DFT results

Pb₂BiTaO₆ in Amm2, -1.5% (001) biaxial strain by PET-OMat-S (machine-learned potential) => cell volume per atom 18.0 Å³/atom
SrMg in Pm-3m by r2SCAN+D3(BJ) => D(E) averaged from about 0.2 eV below to about 0.2 eV above EF 0.870 states/eV per atom, average Fermi velocity 5.225 10⁵ m/s
Pd₃Sn in Pmmn, +1.6% (100) biaxial strain by PET-OMat-S (machine-learned potential) => cell volume per atom 16.7 Å³/atom; vs lab value: unstrained Pd3Sn (Pm-3m): volume 15.71 Å³/atom (diffraction)
Sc₃GaO₆ in R3, +1.5% (11-20) biaxial strain by PBEsol (remark: doubtful) => hole conductivity effective mass (directional harmonic mean) 1.362 m0
CuAu-ordered Ga₀.₅Al₀.₅N, -0.5% (110) biaxial strain by PBE => a-axis lattice constant 3.168 Å, c-axis lattice parameter 4.440 Å, ρ 4.647 g/cc, mean nearest-neighbor separation 1.919 Å, smallest first-neighbour distance of gallium 1.965 Å, longest Ga–neighbour distance in the first coordination sphere 1.965 Å
Co₃Sn₂S₂ in R-3m, -3% biaxial strain parallel to (11-20), zero out-of-plane strain by PBEsol => magnetization M 0.12 Bohr magnetons per atom; vs lab value: unstrained Co3Sn2S2 (R-3m): saturation moment per atom 0.1412 μB (single crystal, 50 K, saturation magnetisation from M-H loop)
C14 TaMn₂ by PET-OMat-S (machine-learned potential) => enthalpy of formation -0.27 eV/atom; vs lab value: formation enthalpy -43.51 kJ/mol (C14 Laves, MgZn2-type, high-temperature direct synthesis calorimetry)
Cd₄SbB₃O₁₀ in Cm by MACE-MPA-0 (machine-learned potential) => cell volume per atom 12.8 Å³/atom
LiMg6InO8 in P4/mmm, +1.5% biaxial strain in the (110) plane by MACE-MPA-0 (machine-learned potential) => strain energy 4.519 meV/atom, ⟨σ∥⟩ (tension positive) 4.668 GPa
rutile hafnium dioxide in P4₂/mnm by WC => E − E_fluorite -0.87 meV/atom
2H-copper indium oxide, +0.8% (11-20) biaxial strain by PET-MAD-S 1.6 (machine-learned potential) => cell volume per atom 13.7 Å³/atom; vs lab value: unstrained CuInO2 (R-3m): volume 13.60 Å³/atom (diffraction)
Pb₇S₄Se₃ in R-3m, R-3m chemical order, 29% hetero-pairs by AM05 => calculated minimum direct band gap 0.266 eV
MnP-type platinum silicide by TPSS => D(E) averaged from about 0.2 eV below to about 0.2 eV above EF 0.243 states/eV per atom
InGa₄AlAs₆ in Cm by GFN1-xTB (tight binding) => bulk modulus 60 GPa
CsPbSnBr₅ in Fmmm by MACE-MPA-0 (machine-learned potential) (remark: without LO-TO splitting) => ω_max(Γ) 164 1/cm
PbSnHfTiO6 in F-43m by PBE => calculated minimum direct band gap 2.096 eV
ZrHf2SSe5 in P3m1 by rVV10 (remark: without LO-TO splitting) => ω_max(Γ) 287 1/cm
La₅ScO₉ in P3m1 by PBE => ρ 6.208 g/cc, mean nearest-neighbor separation 2.356 Å, a-axis lattice constant 3.878 Å, c-axis lattice parameter 18.15 Å, average distance from the Sc site to its 4 nearest neighbors 2.202 Å
B2 nickel monoaluminide in Pm-3m by EAM (force field) => cell volume per atom 11.4 Å³/atom; vs lab value: volume 11.96 Å³/atom (diffraction)
W4Mo in Fmmm, -1% biaxial strain in the (100) plane by PBE => cell volume per atom 15.9 Å³/atom
Ga3NPAs in P3m1 by PBEsol => cell volume per atom 17.9 Å³/atom
Sc4IrPtGa2 in R-3m, +0.8% biaxial strain in the (0001) plane by PET-OMat-S (machine-learned potential) => strain energy 1.405 meV/atom, ⟨σ∥⟩ (tension positive) 1.526 GPa
Sr2TiRuO6 in I4/m, +1.5% uniaxial strain along [001] by r²SCAN => D(E) averaged from about 0.2 eV below to about 0.2 eV above EF 0.214 states/eV per atom, spin polarization near EF -100 %, largest on-site spin moment 1.464 Bohr magnetons, strain energy 1.963 meV/atom, uniaxial stress (+ tensile, − compressive) 3.678 GPa
cubic perovskite lead metastannate in Pm-3m by PBE => Voigt–Reuss–Hill shear modulus 79.70 GPa, modulus of elasticity (Hill average) 202.2 GPa, c11 260.1 GPa, c12 88.37 GPa, c44 75.84 GPa, Hill-averaged Poisson ratio 0.269
ordered Mg₀.₅Zn₀.₅SnO₂ in Imm2, under 3 GPa by r²SCAN => calculated minimum direct band gap 1.668 eV
SnCO₄ in Cc, +1% (001) biaxial strain by PBEsol => strain energy 0.515 meV/atom, ⟨σ∥⟩ (tension positive) 1.047 GPa
Zn5C2Te in P-62m, -3% biaxial strain in the (0001) plane, other dimensions held by PBE => lowest zone-center optical phonon frequency (negative if imaginary) 45.34 1/cm
NbPtSe₂Te₂ in Pm by PBE => D(E) averaged from about 0.2 eV below to about 0.2 eV above EF 0.566 states/eV per atom
spinel zinc aluminum selenide by PBE => Hill-averaged Poisson ratio 0.281, polycrystalline P-wave velocity 4.886 km s⁻¹, transverse wave speed cT in a polycrystalline solid 2.695 km s⁻¹, ΘD (elastic) 319.9 K
InGaSe2 in I222 by PBE => ρ 5.319 g/cc, mean nearest-neighbor separation 2.699 Å, a-axis lattice constant 6.618 Å, unit-cell edge length b 7.994 Å, c-axis lattice parameter 8.083 Å, average distance from the Se site to its 2 nearest neighbors 2.554 Å
GaAl₂BN₄ in P1 by mBJ (remark: doubtful: the cells may differ in a second way, such as a distortion that only some of them made, so their differences needn't come from the stated change) => me* 0.49 m0
wurtzite CdS in P63mc by PBEsol => lowest zone-center optical phonon frequency (negative if imaginary) 44.11 1/cm